DFT results

According to r2SCAN, Ba2PdO3 in Immm (+3% biaxial strain in the (001) plane, other dimensions held) has a strain-induced change in total energy of 19.75 meV atom⁻¹ and a ⟨σ∥⟩ (tension positive) of 5.862 GPa.

According to PBE, MoSnPt2S8 in C2/m has an avg. NN distance at the Mo site (6 neighbors) of 2.457 angstrom.

At the optB86b-vdW level, CdGeP2 in R3m shows an electronic density of states near the Fermi level (within about 0.2 eV) of 0.258 states/eV per atom and an average electron speed at the Fermi level of 3.503 10⁵ m/s.

At the PBE level, cubic Ta6Ni6C in Fd-3m shows an average volume per atom of 13.5 Å3/atom.

According to r2SCAN+SOC, rhombohedral GePb2C2 in R3m has an electronic density of states near the Fermi level (within about 0.2 eV) of 0.323 states/eV per atom.

According to revTPSS, cubic lead hafnate has an average volume per atom of 14.0 Å3/atom. In experiments on PbHfO3 (Pbam), the volume is 14.10 Å³/atom (100 K, diffraction).

According to PBE+D3(BJ), GaBNP in P-6m2 (+1% biaxial strain in the (0001) plane, other dimensions held) has a softest optical mode frequency at q = 0 (negative if unstable) of 22.37 cm⁻¹.

At the PBE+D3(BJ) level, trigonal WMoSSe3 in P3m1 shows a conduction-band effective mass of 0.53 m0.

According to SevenNet-l3i5 (machine-learned potential), trigonal Sc2AlN3 in P-3m1 has a softest optical mode frequency at q = 0 (negative if unstable) of 142.3 cm⁻¹.

At the CHGNet 0.3.0 (machine-learned potential) level, orthorhombic WMoO6 in Amm2 (-1% isotropic strain within the (001) plane) shows a softest optical mode frequency at q = 0 (negative if unstable) of 35.80 cm⁻¹.

According to PBEsol, rhombohedral HgNiO2 in R-3m (remark: doubtful) has an electronic density of states near the Fermi level (within about 0.4 eV) of 0.433 states/eV per atom.

At the r2SCAN+D3(BJ) level, hexagonal InGaS2 in P-6m2 shows an average volume per atom of 23.9 Å3/atom.

At the PBEsol level, trigonal Mg2STe in P3m1 (+2% isotropic strain within the (11-20) plane) shows a strain-induced change in total energy of 4.104 meV atom⁻¹ and a ⟨σ∥⟩ (tension positive) of 1.308 GPa.

At the PBE level, rhombohedral CuAlTi2O6 in R3 (uniaxial strain ε = -1% along [1-100]) shows an average volume per atom of 10.0 Å3/atom.

According to PBEsol, Ba2SbNbO6 in P4/mmm has a density of 6.589 g/cm³, a mean NN distance of 2.220 angstrom, a length of lattice vector a of 4.188 angstrom, a unit-cell parameter c of 8.409 angstrom and an avg. NN distance at the Sb site (6 neighbors) of 2.151 angstrom.

At the PET-OMAD-S+D3(BJ) (machine-learned potential) level, tetragonal ZnPb3O4 in P4mm (uniaxial strain ε = +1% along [100]) shows a strain-induced change in total energy of 0.018 meV atom⁻¹ and a stress along the uniaxial loading direction (positive for tension) of 0.037 GPa.

According to PBE, rhombohedral Pt3Zn3Sn2 in R3m has an electronic density of states near the Fermi level (within about 0.2 eV) of 0.302 states/eV per atom.

At the PBEsol level, rhombohedral MnTiO3 (manganese titanate) in R3c (remark: doubtful) shows a hole effective mass (harmonic mean over directions) of 4.395 m0.

At the PW91 level, rhombohedral Sc4C3 in R-3m (remark: doubtful: it includes the strain energy of another functional's geometry) shows an E_form of -0.40 eV atom⁻¹.

At the PBE level, gamma-molybdenum monocarbide (shear strain of +2.25% between the [1-100] and [11-20] directions) (remark: without LO-TO splitting) shows a highest optical phonon frequency at Γ of 593 cm⁻¹.

According to r2SCAN, tetragonal Sc2TaVO8 in I-4 has an E_form of -3.27 eV atom⁻¹.

According to LDA, monoclinic Ge2SiN4 in P2_1/m (biaxially strained by +2.4% in the (001) plane, cell otherwise fixed) (remark: doubtful) has a strain-induced change in total energy of 19.61 meV atom⁻¹.

At the PBEsol level, ScNaZr2O6 in I-42m shows a density of 4.617 g/cm³, a mean NN distance of 2.146 angstrom, a length of lattice vector a of 5.495 angstrom, a unit-cell parameter c of 8.251 angstrom and an avg. NN distance at the Na site (20 neighbors) of 3.095 angstrom.

According to LDA, hexagonal SnZnSe2 in P-6m2 has a hole effective mass (harmonic mean over directions) of 0.679 m0.